First-principles data

Within DFT (r2SCAN), Ca2Pd4Ga3 (Cmce, #64) is found to have a heat of formation of -0.80 eV atom⁻¹.

Within DFT (r2SCAN), TlMnUS3 (Cmcm, #63) is found to have a heat of formation of -1.26 eV atom⁻¹.

Li4Fe5Sb3O16 (Cm) was studied in r²SCAN+U, where its heat of formation equals -1.79 eV atom⁻¹.

Within DFT (r2SCAN), Ni2FeGe (P4/mmm) is found to have a heat of formation of -0.14 eV atom⁻¹. As measured, Ni2FeGe (alloy, Pm-3m) has a formation enthalpy of -103.2 kJ/mol (high-temperature direct reaction calorimetry).

Within DFT (r2SCAN), SrLaMg2 (P4/mmm, #123) is found to have a heat of formation of -0.08 eV atom⁻¹.

K2ZrI6 (R-3, #148) was studied in r²SCAN+rVV10, where its heat of formation equals -1.36 eV atom⁻¹.

PbPaWO6 (P-31c, #163) was studied in DFT (r2SCAN), where its heat of formation equals -2.56 eV atom⁻¹.

Within DFT (r2SCAN), delafossite PrCuO2 is found to have a heat of formation of -2.40 eV atom⁻¹.

Within DFT (r2SCAN), Y2CrPt9 (P4/mmm, #123) is found to have a heat of formation of -0.79 eV atom⁻¹.

scheelite lithium holmium fluoride was studied in DFT (r2SCAN), where its heat of formation equals -4.10 eV atom⁻¹.

CsCm2F8 (C2/m) was studied in DFT (r2SCAN), where its heat of formation equals -3.74 eV atom⁻¹.

Hf4MnIn (C2/c) was studied in DFT (r2SCAN), where its heat of formation equals -0.06 eV atom⁻¹.

Within DFT (r2SCAN), La5CuS8 (I-4) is found to have a heat of formation of -2.18 eV atom⁻¹.

BaIr3Ga2 (P6/mmm, #191) was studied in DFT (r2SCAN), where its heat of formation equals -0.49 eV atom⁻¹.

SrPd2Al9 (P6/mmm, #191) was studied in DFT (r2SCAN), where its heat of formation equals -0.38 eV atom⁻¹.

AgZnPdF6 (C2/c) was studied in DFT (r2SCAN), where its heat of formation equals -1.76 eV atom⁻¹.

Within DFT (r2SCAN), Sr3Zn2In (Cmmm) is found to have a heat of formation of -0.29 eV atom⁻¹.

Y5IrSe4 (I4/mmm, #139) was studied in DFT (r2SCAN), where its heat of formation equals -1.78 eV atom⁻¹.

Within r²SCAN+U+rVV10, LiCoCl3 (P21/m) is found to have a heat of formation of -1.40 eV atom⁻¹.

Fe2OF2 (C2/c, #15) was studied in r²SCAN+U, where its heat of formation equals -2.06 eV atom⁻¹.

ZnTlSb (Pnma, #62) was studied in r²SCAN+rVV10, where its heat of formation equals -0.07 eV atom⁻¹.

Within DFT (r2SCAN), La2Rh2Pd (Immm, #71) is found to have a heat of formation of -0.77 eV atom⁻¹.

Within DFT (r2SCAN), MgGa3Sn (Pmmn) is found to have a heat of formation of 0.09 eV atom⁻¹.

barium oxide (P6_3/mmc, #194) was studied in r²SCAN+rVV10, where its heat of formation equals -2.76 eV atom⁻¹. Measurements on BaO (Fm-3m) find a formation enthalpy of -548 kJ/mol, or -2.84 eV/atom (298.15 K).